First-principles data

As measured, SrTiO3 (Pm-3m) has a bulk modulus of 177 GPa (cubic perovskite, resonant ultrasound spectroscopy). When cubic strontium titanium oxide is calculated with PET-MAD-S 1.6 (machine-learned potential), the bulk modulus B is 176 GPa.
We ran PBEsol on SrPt2As2 (P4/nmm) (+1.5% biaxial strain in the (001) plane) and found that its atomic volume is 19.8 Å3/atom.
As measured, unstrained InBr (Cmcm) has a volume of 32.67 Å³/atom (diffraction). We ran rev-vdW-DF2 on indium(I) bromide (Cmcm, No. 63) (-2% uniaxial strain parallel to [100]) and found that its atomic volume is 32.0 Å3/atom.
We ran revTPSS on Fe2CoPd (P4/mmm) and found that its net magnetic moment μ is 1.94 μB per atom.
Experiment gives Fe1.5Ge (alloy, Ni2In type, P63/mmc) a saturation moment per atom of 0.84 μB. We ran r2SCAN on Fe3Ge2 (P-6m2, No. 187) and found that its net magnetic moment μ is 1.40 μB per atom.
We ran r2SCAN+D3(BJ)-ATM on CdZn2Te3 (I-4m2, No. 119) (under +4.5% shear between [001] and [110]) (remark: without LO-TO splitting) and found that its highest Γ-point phonon frequency is 187 cm⁻¹.
When a sheet of TiSnSe4 (+0.75% biaxial strain in its plane) is calculated with PET-OMat-S (machine-learned potential) (remark: without LO-TO splitting), the highest Γ-point phonon frequency is 264 cm⁻¹.
When omega-phase titanium (8 GPa) is calculated with GFN1-xTB (tight binding), the lowest zone-center optical phonon frequency (negative if imaginary) is -77.01 cm⁻¹.
When HfNi12Ga3 (P4/mmm, No. 123) (+2% biaxial strain parallel to (001)) is calculated with r2SCAN, the highest spin moment of any atom is 0.366 μ_B.
We ran PBEsol on ordered Na0.25Li1.75O (Cm, No. 8) and found that its E_form is -1.74 eV per atom.
When CeOS (F-43m, No. 216) is calculated with PBE+D3, the theoretical direct gap Eg,dir is 1.178 eV.
When Ga2AlAs3 (P6_3mc, No. 186) is calculated with PBEsol, the crystallographic density Dx is 4.752 g/cm^3, the average distance from each atom to its closest neighbor is 2.452 Å, the a is 3.998 Å, the unit cell dimension c is 19.75 Å and the ⟨dNN⟩ (As site, 4-fold coordination) is 2.455 Å.
When Li2SrTa2S7 (I4/mmm) (at 8 GPa) is calculated with AM05 (remark: doubtful: the average over energy may be far from the value at the Fermi level itself, and can even change the other way), the DOS within ~0.4 eV of EF is 0.161 states/eV per atom.
We ran PBE+U on KV4Mn3O12 (P1, No. 1) and found that its a is 6.490 Å, its unit cell dimension b is 6.528 Å and its unit cell dimension c is 6.540 Å.
We ran PBE on MnCoPdNi (Pmm2, No. 25) (-1% biaxial strain parallel to (010)) and found that its net magnetic moment μ is 1.59 μB per atom.
When Sn4Si3C (Pm) is calculated with LDA, the atomic volume is 21.0 Å3/atom.
We ran r2SCAN on HfAgGa2 (P4/mmm) (+3% biaxial strain in the (001) plane, other dimensions held) and found that its average distance from each atom to its closest neighbor is 2.910 Å, its distance from hafnium to the closest atom in its first coordination shell is 2.910 Å and its first-shell Hf bond distance (max.) is 3.041 Å.
When Hf2RuNiSi2 (R-3m, No. 166) (3 GPa) is calculated with PBEsol (remark: doubtful), the DOS within ~0.2 eV of EF is 0.275 states/eV per atom.
When Pd3Ni3GeSi2 (P-6, No. 174) is calculated with PET-OMat-S (machine-learned potential), the E_form is -0.57 eV per atom.
We ran MACE-MPA-0 (machine-learned potential) on a sheet of RbI and found that its lowest zone-center optical phonon frequency (negative if imaginary) is 19.90 cm⁻¹.
When ordered CdS0.2Se0.8 (R3m, No. 160) is calculated with Stillinger-Weber (force field), the Voigt–Reuss–Hill shear modulus is 32.99 GPa, the modulus of elasticity (Hill average) is 82.49 GPa, the C11 is 101.7 GPa, the C12 is 33.40 GPa, the C13 is 29.87 GPa and the C33 is 105.3 GPa.
We ran MACE-MPA-0+D3(BJ) (machine-learned potential) on Sc2GaAlO6 (R3, No. 146) and found that its C44 is 89.72 GPa, its Poisson's ratio νH in the Hill approximation is 0.305, its longitudinal sound velocity vl (polycrystalline) is 8.299 km/s, its shear sound speed (polycrystalline) is 4.394 km/s and its elastic Debye temperature θD is 669.1 K.
When LaRu2Ge2 (I4/mmm) (-2% biaxial strain in the (110) plane) is calculated with PBEsol, the atomic volume is 17.8 Å3/atom.
When collapsed tetragonal Ca122 (I4/mmm, No. 139) (-2.4% biaxial strain parallel to (110)) is calculated with PBEsol (remark: without LO-TO splitting), the highest Γ-point phonon frequency is 355 cm⁻¹.
Experimentally, GaSe0.5S0.5 (alloy, layered hexagonal, P63/mmc) has a highest zone-centre phonon of 340 cm⁻¹ (Raman spectroscopy). We ran PBE+D3(BJ) on Ga2SeS (R3m) (remark: without LO-TO splitting) and found that its highest Γ-point phonon frequency is 339 cm⁻¹.
When CaPbP (P-6m2) is calculated with PBE, the crystallographic density Dx is 5.619 g/cm^3, the average distance from each atom to its closest neighbor is 3.005 Å, the a is 4.816 Å, the unit cell dimension c is 4.094 Å and the ⟨dNN⟩ (Ca site, 12-fold coordination) is 3.453 Å.
When In5AlP6 (P-4m2, No. 115) (6 GPa) is calculated with PBEsol (remark: doubtful), the static k value is 12.5.
When Hf3GeO8 (P2/m, No. 10) (3 GPa) is calculated with mBJ, the CBM effective mass is 0.65 m_0.
We ran rSCAN on CsLaNi4As4 (C2/m, No. 12) and found that its DOS within ~0.2 eV of EF is 0.658 states/eV per atom.
We ran revPBE on PbSrRu2O6 (Imm2, No. 44) and found that its atomic volume is 12.9 Å3/atom.
When In4AlPAs4 (I4mm) is calculated with PET-OMAD-S (machine-learned potential), the lowest zone-center optical phonon frequency (negative if imaginary) is 15.54 cm⁻¹.
We ran LDA on YNMO (P-6m2, No. 187) (remark: doubtful: it includes the strain energy of another functional's geometry) and found that its E_form is -2.84 eV per atom.